{"compound": "tetragonal Hf4RhAu", "space_group": "P4/mmm, no. 123", "method": "DFT (r2SCAN)", "ρλ figure of merit for c-axis transport [10⁻¹⁶ Ω m²]": 37.05}
{"compound": "CaMoO4", "space_group": "I41/amd", "method": "DFT-PBEsol", "Hill-averaged shear modulus GH [GPa]": 27.59, "Hill-averaged Young's modulus [GPa]": 74.03, "stiffness matrix element C11 [GPa]": 146.6, "stiffness matrix element C12 [GPa]": 34.41, "stiffness matrix element C13 [GPa]": 46.53, "stiffness matrix element C33 [GPa]": 153.5, "experimental value": "CaMoO4 (I41/a): Young's modulus = 103 GPa; CaMoO4 (powellite, I41/a): shear modulus = 39.9 GPa (single crystal, 298 K, isotropic average)"}
{"compound": "monoclinic Pb2ZnSeS2", "space_group": "C2/c, no. 15", "method": "MACE-MPA-0 (machine-learned potential)", "remark": "without LO-TO splitting", "top zone-centre optical mode [cm⁻¹]": 294}
{"compound": "In7N2P5", "space_group": "R3m", "method": "SevenNet-l3i5 (machine-learned potential)", "stiffness matrix element C44 [GPa]": 27.97, "Poisson's ratio (Voigt–Reuss–Hill average)": 0.290, "Vickers hardness HV from an empirical formula [GPa]": 4.546, "polycrystalline longitudinal elastic wave velocity vl [km/s]": 4.473, "transverse sound velocity vt of the polycrystalline aggregate [km/s]": 2.432, "θD from the mean sound velocity [K]": 284.1}
{"compound": "trigonal ordered CdS0.875Se0.125", "space_group": "P3m1, no. 156", "method": "PET-MAD-S 1.6 (machine-learned potential)", "formation energy per atom [eV atom⁻¹]": -0.82}
{"compound": "cubic Ba6HfO8", "space_group": "Fm-3m, no. 225", "system": "under 4 GPa", "method": "hybrid DFT (HSE06)", "calculated Eg (direct) [eV]": 3.913}
{"compound": "triclinic ZnInGaTe3S", "space_group": "P1, no. 1", "method": "DFT (r2SCAN)", "CBM effective mass [m₀]": 0.24}
{"compound": "trigonal AgAlS2 (silver aluminum sulfide)", "space_group": "P3m1, no. 156", "system": "ε_biax = +1.5% in the (0001) plane", "method": "DFT (r2SCAN)", "calculated Eg (direct) [eV]": 2.478, "experimental value": "unstrained AgAlS2 (I-42d): band gap = 3.13 eV (single crystal, room-temperature gap)"}
{"compound": "trigonal BaPb2Te3", "space_group": "P-3m1, no. 164", "method": "hybrid DFT (HSE06)", "calculated Eg (direct) [eV]": 1.773}
{"compound": "orthorhombic MoPt2", "space_group": "Immm, no. 71", "method": "optB88-vdW", "remark": "without LO-TO splitting", "top zone-centre optical mode [cm⁻¹]": 177}
{"compound": "monoclinic YGe", "space_group": "P2_1/m, no. 11", "method": "HSE12", "density of electronic states g(E) within roughly 0.4 eV on either side of the Fermi level [states/eV per atom]": 0.370, "Γ-point frequency of the computational cell's topmost phonon branch [cm⁻¹]": 215.6}
{"compound": "monoclinic Ag2CdGeSe2Te2", "space_group": "C2, no. 5", "system": "under uniaxial strain of -1% in the [010] direction", "method": "DFT (r2SCAN)", "remark": "without LO-TO splitting", "top zone-centre optical mode [cm⁻¹]": 254}